* Ba₂Ga₂TaNbO₁₀ [P1̄]: PBEsol mean electronic relative permittivity 4.526, long-wavelength refractive index (mean over directions) 2.127
* KRbTe [F4̄3m]: RS-DDH calculated band gap 3.62 eV
* ordered Sn₀.₅Ge₀.₅ [Imm2], [010], [100] shear strain component = +2.25%: r2SCAN energy relative to the unstrained cell 1.249 meV/atom, shear stress 0.616 GPa
* CsZnInF6 [P312]: r2SCAN lowest optical phonon at the zone centre (negative if imaginary) 56.84 cm⁻¹, mean electronic relative permittivity 2.029, long-wavelength refractive index (mean over directions) 1.424, birefringence (extraordinary less ordinary index) -0.031
* RbK₂LaCl₆ [R3], ε = +4.5% along [0001], all other strain components zero: r2SCAN (remark: without LO-TO splitting) highest zone-center phonon 237 cm⁻¹
* PbGe₄Si [P3m1]: optB88-vdW density of states within about 0.2 eV of the Fermi level 0.109 states/eV per atom
* PtIn4 [Pm-3m]: HSE06 (remark: doubtful: it includes the strain energy of another functional's geometry) formation energy -0.20 eV per atom
* PdSnSe4 [C2/m]: rVV10 formation energy -0.29 eV per atom
* CdHg₂Zn₂Se₅ [I4̄m2], -2% equibiaxial strain in (001): r2SCAN lattice constant a 4.110 Å, lattice constant c 30.94 Å, density 6.604 g/cm³, mean distance to the nearest neighbour 2.552 Å, shortest distance from Hg to its first shell of neighbours 2.654 Å, longest distance from Hg to its first shell of neighbours 2.657 Å
* CaTlInCl₄ [Cm]: PBEsol volume 29.4 Å³ per atom
* MgZn₂SbAs [C2/m]: PBEsol density of states within about 0.4 eV of the Fermi level 0.140 states/eV per atom
* LiScSeTe [P3m1]: PET-MAD-S 1.6 (machine-learned potential) formation energy -1.57 eV per atom
* Ca₂HfZrSb₄ [P2/m]: HSE06 (remark: without LO-TO splitting) highest zone-center phonon 202 cm⁻¹
* pyrite-type zinc peroxide: r2SCAN volume 9.6 Å³ per atom
* Sb₂AsS₂ [C2/m], at a pressure of 2 GPa: rVV10 volume 24.4 Å³ per atom; vs experiment: Sb2AsS2 (C2/m) at ambient pressure: volume = 24.04 Å³/atom (diffraction)
* CaRu₃SnGe [P6̄m2]: mBEEF (remark: doubtful: it includes the strain energy of another functional's geometry) formation energy -0.16 eV per atom